Calculated properties

Bi2Te3-type In$_2$Te$_3$, 2D form, 1L nanosheet by DFT-LDA => energy of cleavage 0.41 J m-2
Hf$_4$ZnCa$_2$SnO$_{12}$ (No. 71) by GGA-PBEsol (remark: doubtful: the cell and its end members may not have kept one structure) => formation energy referenced to the Im-3 phases of SnZn$_3$Hf$_4$O$_{12}$ and SnCa$_3$Hf$_4$O$_{12}$ -2.316 meV atom⁻¹
In4AlGaP4As2 (P2), neutral As-on-P antisite, 24-atom cell by HSE06@PBE => computed largest energy gap near the Fermi level 1.397 eV, computed gap between the highest occupied and lowest unoccupied levels 1.397 eV
AlInAsP(11-20) surface (No. 156), film 4.1 angstroms in thickness by r²SCAN => ionisation energy 5.88 eV
TiN, (110) surface slab, slab thickness of about 8 Å by PBE+rVV10L => computed band-gap energy 0.00 eV
delafossite CuInO2 (R-3m), (11-20) surface, 8.3 Å film by GGA-PBEsol => computed band-gap energy 0.30 eV
beta-Sn(001) surface (No. 141), film 11.3 angstroms in thickness by GGA-PBEsol => γ$_{surf}$ 0.55 J m-2 [expt.: Sn (I41/amd): mean surface energy 0.68 J/m² (polycrystal)]
ferroelectric TaLiO$_3$(11-20) surface (No. 161), film 10.3 angstroms in thickness by PBE0@PBE => computed minimum direct band gap 6.005 eV [expt.: bulk TaLiO3 (R3c): smallest direct gap 4.9 eV (298 K)]
ZrHf$_2$Se$_6$ (No. 162), 2D form, 3-layer by PBE+D3(BJ) => energy of cleavage 0.46 J m-2
TiMnI$_6$ (No. 146) by GGA-PBE => net spin moment 0.62 μB/atom
Mn$_2$Sb(100) surface (No. 129), film 5.8 angstroms in thickness by GGA-PBEsol (remark: not the ground state) => net spin moment 2.10 μB/atom
PbGeSSe(100) surface (No. 31), film 8.0 angstroms in thickness by DFT-LDA => computed band-gap energy 0.81 eV
AlAuLi$_2$As$_2$(11-20) surface (No. 160), film 8.5 angstroms in thickness by GGA-PBEsol => ionisation energy 4.10 eV
PaBr$_4$ (No. 141) by GGA-PBEsol => cell volume per atom 30.4 Å³ per atom [expt.: volume 30.98 Å³/atom (diffraction)]
rhombohedral Sb(11-20) surface (No. 166), film 4.4 angstroms in thickness by GGA-PBE => nearest-neighbor distance averaged over all atoms 2.907 Å, distance between the top and bottom atomic planes of the slab 1.821 Å, shortest interatomic distance 2.907 Å
Sc2InN3 (Immm), (001) surface, 9.6 Å film by DFT-LDA => EA 3.47 eV